Computed values

In experiments on unstrained Ta2O5 (Pmmm), the volume is 12.73 Å³/atom (diffraction). Ta2O5 (space group Cmmm) (-1% uniaxial strain along [010]) was studied in PET-OMAD-S (machine-learned potential), where its volume equals 14 Å³ per atom.
Within MACE-MPA-0 (machine-learned potential), Zr2SnPbO6 (space group P4/mmm, #123) is found to have a volume of 15 Å³ per atom.
ordered Ge0.25Si0.75 (space group R3m, #160) (biaxial ε∥ = +1%, (0001) plane) was studied in r2SCAN meta-GGA, where its volume equals 21 Å³ per atom.
GaAl2K (space group F-43m, #216) was studied in DFT (PBEsol), where its volume equals 21 Å³ per atom.
Within DFT (PBE), BaCd2P2 (space group P-3m1) (+1.6% biaxial strain in the (0001) plane) is found to have a volume of 27 Å³ per atom.
When unstrained FePO4 (P3121) is measured, the volume is 13.62 Å³/atom (173 K, diffraction). α-quartz-type FePO4 (space group P3_121, #152) (biaxial ε∥ = -1.5%, (11-20) plane) was studied in DFT (PBEsol) (remark: not the ground state), where its volume equals 14 Å³ per atom.
MoW2N3 (space group Amm2, #38) was studied in BLYP, where its volume equals 11 Å³ per atom.
WSnO5 (space group Pmn2_1, #31) was studied in DFT (PBE), where its volume equals 15 Å³ per atom.